Compound; Symmetry; Case; Functional; Remark; Result; observed
Cr₂HfN₈Ti₅; No. 139; -; r2SCAN; not the ground state; energy of formation -1.7 eV/atom; -
BaGe₄Rh₄Sr; No. 12; -; MACE-MPA-0 (machine-learned potential); without LO-TO splitting; top optical phonon 233 cm-1; -
Ga₂SeTe; No. 160; sheet, 4 monolayers; LDA; doubtful; electron affinity 4.2 eV; -
AsFPSb₂; No. 12; -; r2SCAN; -; density of states within about 0.4 eV of the Fermi level 0.133 states/eV per atom; -
Al₃GaO₆; No. 8; neutral aluminum vacancy (V_Al) (site 1 of 3), supercell of 30 atoms; PBE; -; "mean outward shift of the defect site's first shell of neighbours 0.163 Å; largest shift of a host atom 0.194 Å"; -
MgO₂Zn; No. 166; (112̄0) surface, 9.1 Å slab; PBE0@PBE; -; computed smallest direct gap 3.508 eV; MgO2Zn (alloy, P63mc): band gap 4.5 eV (film)
In2AlGaSb4; P-42m; -; PBEsol; -; volume 32 Å³/atom; -
hexagonal close-packed Pb; -; (0001) surface, 14.6 Å slab; r2SCAN; -; work function 3.8 eV; Pb (Fm-3m): work function 4.14 eV (photoelectric)
SZn; No. 8; antimony atom occupying a sulfur lattice site (Sb_S) (site 1 of 5), 1 of 15 replaced; PBEsol; doubtful: the moment doesn't fit the electron count, so bands are partly filled on this k-mesh; "computed widest gap near the Fermi level 1.145 eV; computed gap between filled and empty levels 0.000 eV"; SZn (sphalerite, F-43m): band gap 3.8 eV (p-type)
Si2CGe; P3m1; neutral Ge-on-Si antisite (4-fold site), 36-atom cell; optB88-vdW; -; density of states within about 0.4 eV of the Fermi level 0.176 states/eV per atom; -
Bi₂Sb₂Se₃Te₃; No. 6; -; PBE+D3(BJ); -; computed band gap 0.2 eV; -
Al₅AsIn₂Sb₆; No. 8; -; PET-MAD-S 1.6 (machine-learned potential); -; energy of formation -0.3 eV/atom; -
zinc-blende AlAs; -; -; PET-MAD-S 1.6 (machine-learned potential); -; "shear modulus (Hill average) 40.07 GPa; Young's modulus (Hill average) 100.5 GPa; elastic constant C11 104.0 GPa; elastic constant C12 50.28 GPa; elastic constant C44 52.39 GPa; Poisson's ratio (Hill average) 0.254"; shear modulus 42.4 GPa, Young's modulus 116 GPa, C11 119.9 GPa (zincblende), C12 57.5 GPa (zincblende), C44 57.2 GPa (zinc blende, 300 K), Poisson's ratio 0.27
fluorite CdF₂; No. 225; (110) surface, 3.8 Å slab; LDA; -; electron affinity 5.2 eV; CdF2 (fluorite, Fm-3m): electron affinity 4 eV (single crystal, photoemission yield)
GeMg₄O₁₂Si₂Sn; No. 1; -; SevenNet-l3i5 (machine-learned potential); doubtful: the cell and its end members may not have kept one structure; energy of mixing from Mg2GeSiO6 and Mg2SnSiO6 in the Cc structure 0.238 meV/atom; -
Ge₄TiV; No. 22; neutral titanium-on-vanadium antisite defect (Ti_V), supercell of 36 atoms; r2SCAN; -; density of states within about 0.4 eV of the Fermi level 0.403 states/eV per atom; -